## AsGaNi₂ (Pmc2₁, No. 26), +2% equibiaxial strain in (001)
PBEsol results
volume: 13.4 Å³/atom

## ordered TiSe₀.₅S₀.₅ (Imm2, No. 44), +0.75% equibiaxial strain in (100)
LDA results
volume: 15.2 Å³/atom

## CaO₄Zn₃ (Pm, No. 6)
MACE-MPA-0 (machine-learned potential) results
volume: 13.7 Å³/atom

## ZrMoS4 (P-6m2), -1.5% uniaxial strain along [11-20]
GFN1-xTB (tight binding) results
volume: 19.3 Å³/atom

## TaVN2 (Pmm2)
LAK results
volume: 10.0 Å³/atom

## ScNbSn4 (I422), +1.5% biaxial strain in the (110) plane
MACE-MPA-0 (machine-learned potential) results
volume: 24.2 Å³/atom

## Al₂GaInO₆ (R3, No. 146), uniaxial strain ε = -0.8% along [112̄0]
PBEsol results
volume: 9.7 Å³/atom

## CGe (P6₃/mmc, No. 194)
LDA results
volume: 18.1 Å³/atom

## TiMoAl6 (P4/mmm), -1% uniaxial strain along [001]
MACE-MPA-0 (machine-learned potential) results
volume: 14.9 Å³/atom

## N₃W₂Zr (I4/mmm, No. 139)
PET-OMat-S (machine-learned potential) results
volume: 10.9 Å³/atom

## As₄GaIn₄P (R3m, No. 160), uniaxial strain ε = +1.2% along [0001]
PBEsol results
volume: 26.7 Å³/atom

## O₄SiZr (I4₁/amd, No. 141), uniaxial strain ε = -4.5% along [110]
r²SCAN results
volume: 10.8 Å³/atom
experimental value: unstrained O4SiZr (I41/amd): volume = 10.97 Å³/atom (diffraction)

## In4P3Sb (Amm2), +2.4% uniaxial strain along [010]
SevenNet-0 (machine-learned potential) results
volume: 29.1 Å³/atom

## VW3MoC4N (Cm), +2.25% uniaxial strain along [100]
r²SCAN results
volume: 10.3 Å³/atom

## O₅VW (I4mm, No. 107)
SevenNet-l3i5 (machine-learned potential) results
volume: 17.6 Å³/atom

## Ge₂NbO₈Sc (I4̄, No. 82), uniaxial strain ε = +1% along [001]
PBEsol results
volume: 10.0 Å³/atom